DFT results

We ran r²SCAN on pyrite-type stannic oxide (uniaxial [111] strain of -0.5%) and found that its atomic volume is 11.0 Å^3/atom. When unstrained SnO2 (P42/mnm) is measured, the volume is 11.97 Å³/atom (diffraction).
When LiHg2BSe4 in I-4 (-3% biaxial strain in the (001) plane) is calculated with r²SCAN (remark: doubtful), the relative permittivity ε_r (electronic contribution, averaged over directions) is 8.246 and the isotropically averaged refractive index n(λ → ∞) is 2.872.
We ran rSCAN on Rb3ClBr2 in P-3m1 and found that its hole effective mass m_h* harmonically averaged over directions is 1.931 m_e.
When tetragonal Ca-Cu-In compound CaCuIn5 in P4/mmm is calculated with PET-OMat-S (machine-learned potential) (remark: without LO-TO splitting), the top zone-centre optical mode is 174 cm^-1.
We ran RS-DDH+SOC on monoclinic CaBiS2Br in C2/m (ε_biax = +1% in the (010) plane) and found that its computed band-gap energy is 2.59 eV.
When tetragonal lutetium sodium gallium sulfide LuNa2GaS4 in I-4 is calculated with r²SCAN, the computed band-gap energy is 3.49 eV.
When InAl3N3As in R3m (+1.5% biaxial strain in the (0001) plane) is calculated with LDA, the DOS within ~0.2 eV of E_F is 0.144 states/eV per atom and the avg. in-plane stress (+ = tension) is 2.746 GPa.
We ran r²SCAN on Ga5NSb4 in Cm and found that its theoretical density is 5.770 g cm⁻³, its average distance from each atom to its closest neighbor is 2.381 angstrom, its lattice parameter a is 13.55 angstrom, its b lattice parameter is 4.149 angstrom, its length of lattice vector c is 10.07 angstrom and its conventional unit-cell parameter β is 120.2 deg.
We ran PET-OMAD-S (machine-learned potential) on tetragonal Nb-Pt compound Nb2Pt in P4/nmm and found that its lowest zone-center optical phonon frequency (negative if imaginary) is 79.23 cm^-1.
When PtPdSe4 in P21/c is calculated with r²SCAN, the computed direct gap E_g,dir is 0.925 eV.
We ran AM05 on rhombohedral yttrium indium gallium nitride YIn3GaN5 in R3m (at the lattice parameters of ScIn3GaN5) and found that its computed band-gap energy is 0.50 eV.
We ran HSE06+D3(BJ) on tetragonal Nb4Si3GeTe4 in I-42m and found that its computed band-gap energy is 0.00 eV.
When rhombohedral lithium scandium tin oxide LiScSn2O6 in R3 is calculated with HSE, the computed direct gap E_g,dir is 4.459 eV.
When orthorhombic zinc orthosilicate in Cmc2_1 is calculated with GGA-PBEsol, the static k value is 21.2. In experiments on Zn2SiO4 (willemite, R-3), the static permittivity is 6.6 (ceramic, millimetre-wave frequency).
We ran r²SCAN on alpha-RbN3 in I4/mcm and found that its theoretical density is 2.840 g cm⁻³, its average distance from each atom to its closest neighbor is 1.657 angstrom, its lattice parameter a is 6.313 angstrom, its length of lattice vector c is 7.480 angstrom and its ⟨d⟩ from the Rb site to its 8 NNs is 3.097 angstrom. In experiments on RbN3 (I4/mcm), the density is 2.79 g/cm³ and a = 6.36 Å (I, tetragonal, 298 K).
When TiCrNiAl in F-43m (+1.2% uniaxial strain along [001]) is calculated with GGA-PBEsol, the total magnetic moment per atom is 0.27 μB/atom.
We ran PET-OMat-S (machine-learned potential) on TiNiCo5 in P4/mmm (on the lattice of TiNiPt5) and found that its lowest zone-center optical phonon frequency (negative if imaginary) is -68.72 cm^-1.
When cubic rhodium silicide RhSi2 in Fm-3m is calculated with WC, the formation enthalpy is -0.52 eV per atom.
We ran GGA-PBEsol on monoclinic strontium lithium hafnium selenide Sr2Li2HfSe5 in C2/m (remark: without LO-TO splitting) and found that its top zone-centre optical mode is 415 cm^-1.
We ran HSE12s on cubic vanadium tin nitride V3SnN in Pm-3m and found that its computed band-gap energy is 0.00 eV.
We ran r²SCAN on trigonal ordered Hg0.25Zn0.75Te in P3m1 and found that its computed direct gap E_g,dir is 0.824 eV.
We ran GGA-PBEsol on AgCuGa2Se4 in I-4 (at 4 GPa) and found that its lowest zone-center optical phonon frequency (negative if imaginary) is 30.56 cm^-1.
We ran vdW-DF3-opt2 on tetragonal Sc-Hf-Cu compound Sc2HfCu in P4/mmm and found that its formation enthalpy is -0.13 eV per atom.
We ran optPBE-vdW on trigonal mercury lead selenide HgPbSe in P3m1 (remark: doubtful: it relaxed to a cell whose proportions differ from the given one's by over 8%) and found that its C13 is 12.74 GPa, its C33 is 14.13 GPa, its C44 is 7.66 GPa, its Hill-averaged Poisson ratio is 0.321, its longitudinal acoustic velocity (polycrystalline average) is 1.781 km/s and its transverse acoustic velocity v_T in polycrystalline form is 0.915 km/s.
We ran BLYP on orthorhombic Ba-Au-Ga compound Ba2Au3Ga in Pmm2 and found that its DOS within ~0.2 eV of E_F is 0.560 states/eV per atom.
When tetragonal YSbSe in I4/mmm is calculated with GGA-PBEsol, the computed band-gap energy is 0.00 eV.
When hexagonal ordered Ga0.5Al0.5Se in P-6m2 (at the lattice parameters of GaAlTe2) is calculated with PET-OMAD-S+D3(BJ) (machine-learned potential) (remark: without LO-TO splitting), the top zone-centre optical mode is 417 cm^-1.
We ran RS-DDH on tetragonal rubidium cesium niobium sulfide Rb2CsNbS4 in I-42m and found that its computed band-gap energy is 4.72 eV.
When orthorhombic calcium magnesium rhodium oxide CaMgRh2O2 in Fmmm is calculated with MS-PBEl, the atomic volume is 14.6 Å^3/atom.
When tetragonal yttrium nickel zinc silicide YNiZnSi2 in I-4m2 is calculated with r²SCAN, the atomic volume is 15.6 Å^3/atom.
When ScY2Ga2N5 in R3m is calculated with r²SCAN, the lowest zone-center optical phonon frequency (negative if imaginary) is 15.28 cm^-1.
We ran r²SCAN on tetragonal Zn3SSe2 in I-4m2 (ε_biax = +1.6% in the (001) plane) and found that its lattice parameter a is 4.003 angstrom, its length of lattice vector c is 16.38 angstrom, its theoretical density is 4.885 g cm⁻³, its average distance from each atom to its closest neighbor is 2.410 angstrom, its shortest S–X distance (X in the first shell) is 2.369 angstrom and its maximum distance from S to its first-shell neighbors is 2.369 angstrom.